Calculated properties

| formula | space group | system | method | remark | result | experimental value |
|---|---|---|---|---|---|---|
| trigonal Ge7Si5 | P3m1, No. 156 | aluminum at the silicon position (Al(Si)) (site 2 of 5), 1 in 15 | DFT-PBE | - | energy of substitution 0.24 eV | - |
| SnGeSi4N8 | Pm | - | DFT-PBEsol | - | cell parameter a 7.755 angstrom; unit-cell edge length b 3.017 angstrom; c-axis length 7.904 angstrom | - |
| CuPt-type As2GaIn (11-20) | - | 6.3 Å film | DFT-PBE | - | ionization potential (IP) 4.97 eV | - |
| monoclinic C5Ta4Zr | C2/m, No. 12 | neutral carbon vacancy defect (v(C)) (next to 6 Ta), 30-atom cell | DFT-PBE | - | D(E) averaged from about 0.4 eV below to about 0.4 eV above E_F 0.306 states/eV per atom | - |
| trigonal KNaO3Te | P3, No. 143 | - | MACE-MPA-0 (machine-learned potential) | - | highest phonon frequency at q = 0 for the cell used in the calculation 717.3 cm^-1 | - |
| tetragonal As4CZr4 (100) | I4/mmm, No. 139 | 9.3 Å film | DFT-PBEsol | - | average nearest-neighbor distance 2.448 angstrom; film thickness measured between the outermost atomic centers 7.895 angstrom; shortest interatomic distance 2.035 angstrom | - |
| bcc molybdenum (001) | - | 6.3 Å film | PW91 | doubtful: it includes the strain energy of another functional's geometry | surface energy σ 3.15 J/m² | Mo (Im-3m): mean surface energy = 3 J/m² |
| rhombohedral CGe3 | R3m, No. 160 | neutral antisite carbon on the germanium sublattice (C(Ge)) (next to 3 C), 28-atom cell | DFT-r2SCAN | - | D(E) averaged from about 0.4 eV below to about 0.4 eV above E_F 0.175 states/eV per atom | - |
| MoSi2-type AlAu2 (001) | - | 17.5 Å film | DFT-PBEsol | - | WF 4.96 eV | - |
| rhombohedral AgInO8Pt3 | R3m, No. 160 | neutral oxygen vacancy defect (v(O)) (site 2 of 4), 26-atom cell | DFT-PBEsol | - | average outward movement of the atoms coordinating the defect site -0.060 angstrom; largest displacement magnitude among host-lattice atoms 0.064 angstrom | - |
| osbornite (titanium nitride) | - | (110) slab, 8.9 Å film | DFT-PBEsol | - | WF 3.13 eV | TiN (Fm-3m): work function = 4.7 eV |
| rhombohedral AsGaInP (11-20) | R3m, No. 160 | 8.3 Å film | SCAN | - | E_vac − E_CBM 3.93 eV | - |
| wurtzite mercury telluride (11-20) | - | 9.2 Å film | DFT-PBEsol | - | E_vac − E_CBM 4.17 eV | HgTe (F-43m): electron affinity = 5.5 eV |
| SnSi5 | P3m1 | (11-20) surface, 8.0 Å film, hydrogen-capped | HSE06@PBE | - | theoretical energy band gap 1.79 eV | - |
| trigonal AlInN2 | P3m1, No. 156 | neutral aluminum vacancy defect (v(Al)), 36-atom cell, from the pure elements | DFT-PBEsol | - | defect formation enthalpy ΔH_f 8.73 eV | - |
| PdTiMoS6 | Cm | As substituting for S (site 4 of 6), 1 in 18 | rev-vdW-DF2 | doubtful: it includes the strain energy of another functional's geometry | energy of substitution 1.38 eV | - |
| orthorhombic ReTa | Cmmm, No. 65 | scandium at the tantalum position (Sc(Ta)), 1 in 16 | DFT-PBE | doubtful: it includes the strain energy of another functional's geometry | energy of substitution 0.44 eV | - |
| triclinic Ag4Ge2Mg2S3Te5 | P1, No. 1 | - | PET-MAD-S 1.6+D3(BJ) (machine-learned potential) | - | incompressibility 37 GPa | - |
| Cr2GeSe6Si | - | neutral antisite germanium on the chromium sublattice (Ge(Cr)) in a sheet, 30-atom cell | DFT-PBEsol | - | WF 5.02 eV | - |
| orthorhombic TiSiO4 (titanium orthosilicate) | Cmmm, No. 65 | (100) slab, 12.5 Å film | PBEsol+U | - | E_vac − E_CBM 6.08 eV | - |
| HfNbW2C3 | R3m | Mo substituting for Nb, 1 in 4 | PET-OMat-S (machine-learned potential) | - | energy of substitution 0.49 eV | - |
| α-germanium nitride | - | silicon at the germanium position (Si(Ge)) (site 2 of 2), 1 in 12 | DFT (LDA) | doubtful: it includes the strain energy of another functional's geometry | energy of substitution -2.56 eV | - |
| C15 Bi2K | - | antimony at the bismuth position (Sb(Bi)), 1 in 16 | DFT-r2SCAN | doubtful: the k-mesh, or the interpolation on it, may be too coarse | cell parameter a 9.473 angstrom | - |
| rhombohedral Ge3Sn (11-20) | R3m, No. 160 | 8.5 Å film, hydrogen-capped | DFT (LDA) | - | ionization potential (IP) 4.54 eV | - |